DFT results

C2H6N10S2 (P-1), +0.5% biaxial strain in the (001) plane; rVV10; E(ε) − E(0): 0.077 meV atom⁻¹; avg. in-plane stress (+ = tension): 0.207 GPa
SnSb2O6 (C2/c), biaxially strained by -1.6% in the (001) plane; MACE-MPA-0 (machine-learned potential); cell volume per atom: 13.3 Å^3/atom
Pd2Ni3In2 (C2/m); r²SCAN; electronic density of states near the Fermi level (within about 0.2 eV): 0.649 states/eV per atom; Hill shear modulus: 39.75 GPa; Young's modulus E in the Hill approximation: 110.1 GPa; polycrystalline Poisson's ratio ν (Hill average): 0.385; longitudinal sound speed in the polycrystalline material: 4.555 km/s; shear sound speed (polycrystalline): 1.973 km/s
Zr6O3N (R32), ordered R32 structure with 50% unlike-atom pairs; SevenNet-l3i5 (machine-learned potential); shear sound speed (polycrystalline): 3.013 km/s; θD from the mean sound velocity: 414.2 K
C4H5BrClN3 (P-1), biaxially strained by +3% in the (001) plane; r2SCAN+rVV10; electron band mass: 3.24 m0
InSe (I4/mmm), -3% biaxial strain in the (110) plane; r²SCAN; cell volume per atom: 24.0 Å^3/atom
SrTiO3 (Amm2); GW (G₀W₀@PBE); calculated band gap Eg: 3.43 eV; vs measured: SrTiO3 (perovskite): band gap 3.2 eV (approximate value)
C2H6N4Se2 (P21/c), at 1.5 gigapascals; rVV10; calculated Eg (direct): 1.033 eV
K2LiAs (Cmcm); GGA-PBEsol; incompressibility: 18 GPa
Cs2SnIClBr2 (Pm); r²SCAN; electron band mass: 1.19 m0
KBaP (F-43m); r²SCAN; optical transition energy (median): 3.869 eV
SnGe8C (R3m); MACE-MPA-0 (machine-learned potential); incompressibility: 62 GPa
TaSn3S5Te3 (P3m1); SCAN+rVV10; ΔEf: -0.29 eV atom⁻¹
LaTi2FeN (P4/mmm), at 3 gigapascals; MACE-MPA-0 (machine-learned potential); cell volume per atom: 16.8 Å^3/atom
Sr2Ni3 (P-3m1); HSE; wavenumber of the lowest-lying optical phonon at the Brillouin zone centre (negative if imaginary): 47.69 cm-1
VFe5S8 (Pm), -2.4% biaxial strain in the (001) plane, other dimensions held; r²SCAN; electronic density of states near the Fermi level (within about 0.4 eV): 0.611 states/eV per atom; E(ε) − E(0): 12.30 meV atom⁻¹; avg. in-plane stress (+ = tension): -5.571 GPa
M-Nb2O5; AM05; calculated Eg (direct): 2.136 eV; vs measured: Nb2O5 (orthorhombic, Pbam): band gap 3.5 eV
TiSe2 (Pnma); PBEsol+DMFT; calculated band gap Eg: 0.00 eV; vs measured: TiSe2 (1T, normal state (1x1x1), P-3m1): band gap 0.07 eV (300 K, earlier equilibrium experiments)
Lu3CuO6 (P-1), under uniaxial strain of +3% in the [010] direction; r²SCAN; longest Cu bond length in the first coordination shell: 1.910 Å; ⟨ε⊥⟩: -0.785 %
HfNiAl (P-62m), [1-100] axis strained by -3.6%, remaining dimensions unchanged; GGA-PBEsol; calculated band gap Eg: 0.00 eV
Ta7Co6 (R-3m), biaxially strained by -0.5% in the (0001) plane; r²SCAN; electronic density of states near the Fermi level (within about 0.4 eV): 0.977 states/eV per atom; E(ε) − E(0): 1.069 meV atom⁻¹; avg. in-plane stress (+ = tension): -2.346 GPa
C16H28CuN2O2 (C2/c); HSE06+D3; net magnetization: 0.02 μB/atom
PdF2-type NiF2, parallel magnetic moments; DD-RSH-CAM; largest local magnetic moment (spin contribution): 1.866 μB; vs measured: NiF2 (rutile, P42/mnm): ordered moment 2 μB (for Ni)
Pt2FeNi2Si2 (C2/m), spins up-up-down; HSE; calculated band gap Eg: 0.00 eV
In4BAs3Sb2 (Cm), biaxially strained by -1% in the (001) plane; GGA-PBEsol; cell volume per atom: 26.7 Å^3/atom
In2Al4As5Sb (P3m1), at 4 GPa; HSE; calculated band gap Eg: 1.31 eV
C3HClO3 (P21/c); rVV10; electron band mass: 4.36 m0
RbAlP (C2/m); optB88-vdW; calculated Eg (direct): 1.220 eV
Sc2MnRu3 (P-3m1); r²SCAN; density ρ: 8.066 g/cm^3; average nearest-neighbor distance: 2.660 Å; lattice constant a: 4.430 Å; unit-cell edge length c: 5.427 Å; average Ru-site bond length (first coordination sphere): 2.848 Å
Mo4AgGeC2 (P-6m2); r²SCAN; incompressibility: 201 GPa
PtPdLiGa (P4mm); GGA-PBEsol (remark: without LO-TO splitting); highest Γ-point phonon frequency: 442 cm-1
K2Ti4O9 (C2/m), under uniaxial strain of +2.4% in the [010] direction; DD-RSH-CAM; calculated Eg (direct): 6.647 eV; vs measured: unstrained K2Ti4O9 (C2/m): band gap 3.54 eV (optical absorption edge)